Simulation summary

hafnium zirconium titanium oxide (HfZr$_{2}$TiO$_{8}$) [Cm, #8]
functional: r2SCAN+rVV10
calculated E$_{g}$: 3.32 eV

In$_{3}$P$_{2}$Sb [I-4m2, #119]
functional: PBE+D4
enthalpy of formation: -0.12 eV/atom

ReMoO6 [P4mm]
functional: RPBE
average DOS within approximately ±0.2 eV of the Fermi level: 0.169 states/eV per atom

zirconium sulfide (ZrS$_{2}$), 2D form
functional: GGA-PBE
ionization potential: 6.55 eV

intermetallic InCuNiSn [F-43m, #216]
functional: PET-OMat-S (machine-learned potential)
volume: 17.9 Å³ per atom

SnHg$_{3}$Se$_{2}$Te$_{2}$ [C2/m, #12]
functional: GGA-PBEsol
average DOS within approximately ±0.2 eV of the Fermi level: 0.239 states/eV per atom

BaSrHfZrO6 [Pmmm]
functional: PBE0@PBE
calculated E$_{g}$: 5.97 eV

ordered Mg$_{0.5}$Zn$_{0.5}$Se [P3m1, #156], P3m1 order with 50% unlike pairs
functional: LDA
volume: 23.5 Å³ per atom

zinc-blende InSb [F-43m]
functional: PBE+D3
remark: without LO-TO splitting
maximum zone-center phonon frequency (no LO-TO splitting): 171 cm-1
measured: highest zone-centre phonon = 184.8 cm⁻¹

mercury vanadium fluoride (HgVF$_{6}$) [P4$_{2}$/mcm, #132]
functional: PBE+U
magnetic moment per atom: 0.12 Bohr magnetons per atom

gallium indium aluminum nitride (GaInAlN$_{3}$) [Imm2, #44]
functional: GGA-PBEsol
volume: 10.2 Å³ per atom

intermetallic CaGa$_{2}$ [P6$_{3}$/mmc, #194], +1% biaxial strain in the (0001) plane
functional: r²SCAN
remark: without LO-TO splitting
maximum zone-center phonon frequency (no LO-TO splitting): 239 cm-1